| formula | symmetry | system | theory | result | experimental value |
|---|---|---|---|---|---|
| rock-salt LaAs | Fm-3m | Sn substituting for As, 25% Sn | DFT (PBEsol) | lattice parameter a 6.200 Å; mean dopant-site bond length (CN = 6) 3.100 Å; atomic volume change ΔΩ/Ω0 4.479 % | - |
| rock-salt LaTe | Fm-3m | (001) surface, 13.0 Å film | DFT (PBE) | electron work function 2.94 eV | - |
| orthorhombic Si4TaTi3 | Pmmm, No. 47 | - | DFT (PBE) | near-Fermi-level density of states (DOS, window half-width ≈ 0.4 eV) 0.582 states/eV per atom | - |
| cubic Cu3Ni (111) surface | Pm-3m, No. 221 | 4.1 Å slab | DFT (PBE) | electron work function 4.82 eV | - |
| delta-GaSe | P63mc | sheet, 3 layers | rev-vdW-DF2 | ionization potential 5.50 eV | GaSe (P-6m2): ionisation energy 5.4 eV (ultraviolet photoemission in ultrahigh vacuum) |
| rhombohedral Ga3In2N5 | R3m, No. 160 | Li_i×, 30-atom simulation cell, with respect to the elemental phases | DFT (PBEsol) | formation energy 0.36 eV | - |
| beta-silicon nitride (0001) surface | P63/m, No. 176 | 7.3 Å slab | DFT (PBE) | γ_surf 2.68 J m⁻² | Si3N4 (phase not stated): mean surface energy 1.8 J/m² (clean powder surface) |
| tetragonal BaFPZn (100) surface | P4/nmm, No. 129 | 4.2 Å slab | DFT (PBE) | calculated min. direct gap 1.216 eV | - |
| Ta2MoCo | Fm-3m | (110) surface, 6.7 Å film | DFT (PBE) | near-Fermi-level density of states (DOS, window half-width ≈ 0.2 eV) 1.003 states/eV per atom; spin polarization near the Fermi level -0.89 %; maximum local spin moment 1.113 μB | - |
| Zr2TaSi9C12 | P31m | - | SevenNet-l3i5 (machine-learned potential) | ΔEf -0.11 eV per atom | - |
| orthorhombic TaW | Cmmm, No. 65 | - | PET-MAD-S 1.6 (machine-learned potential) | ΔEf -0.06 eV per atom | - |
| MgZn2HgTe4 | I-42m | - | DFT (PBEsol) | average volume per atom 30.7 A^3/atom | - |
| T′-lanthanum cuprate (100) surface | - | 10.0 Å slab | DFT (PBE) | electron work function 4.25 eV | - |
| NaI | - | (110) film, about 11 Å thick | DFT (PBEsol) | electron affinity χ 2.37 eV | - |
| W2Mo3 | C2/m | (100) surface, 6.5 Å film | DFT (PBE) | near-Fermi-level density of states (DOS, window half-width ≈ 0.2 eV) 1.093 states/eV per atom | - |
| hexagonal thallium metal | P63/mmc, No. 194 | B_i×, referenced to the elemental phases, 36 atoms per supercell, biaxial ε∥ = -1% in (0001) | r2SCAN meta-GGA | formation energy 2.73 eV | - |